At the r2SCAN+rVV10 level, Bi2I5La (P2_1/m, #11) shows a net moment of 0.0 μB per atom.
According to r2SCAN+U, Li2NiMoO4 (P-1) has a net moment of 0.0 μB per atom.
According to r2SCAN+rVV10, NaP4Ru4 (P4/mmm, #123) has a net moment of 0.0 μB per atom.
At the DFT-r2SCAN level, MgCuBe (Imma) shows a net moment of 0.0 μB per atom.
According to DFT-PBE, Zr3Al (Pm-3n) has a net moment of 0.0 μB per atom.
As measured, Lu2MnNiO6 (P21/c) has a saturation moment per atom of 0.52 μB (2.5 K, magnetometry). According to PBE+U, monoclinic double perovskite Lu2MnNiO6 has a net moment of 0.5 μB per atom.
At the DFT-r2SCAN level, NaSi2O4(OH)·H2O (Fdd2, #43) shows a net moment of 0.0 μB per atom.
According to r2SCAN+D4, phosphorus trioxide (P4O6) (Cmcm, #63) has a net moment of 0.0 μB per atom.
According to DFT-PBE, B3Ir5Sc2 (P4/mbm, #127) has a net moment of 0.0 μB per atom.
At the DFT-r2SCAN level, Al9Ce2Mn8 (R-3m, #166) shows a net moment of 1.3 μB per atom.
At the r2SCAN+U level, FeLuO4Zn (R3m, #160) shows a net moment of 0.0 μB per atom.
At the DFT-PBE level, PdSnTm (P-62m, #189) (remark: 4f moments left out) shows a net moment of 0.0 μB per atom.
At the r2SCAN+rVV10 level, CrCs2S2 (Ibam, #72) shows a net moment of 0.0 μB per atom.
At the DFT-r2SCAN level, beryllium aluminate (BeAl2O4) (Fd-3m, #227) shows a net moment of 0.0 μB per atom.
According to r2SCAN+rVV10, Cu3S5Se (P2_1/c, #14) has a net moment of 0.0 μB per atom.
According to DFT-r2SCAN, B2OsW2 (P4/mbm, #127) has a net moment of 0.0 μB per atom.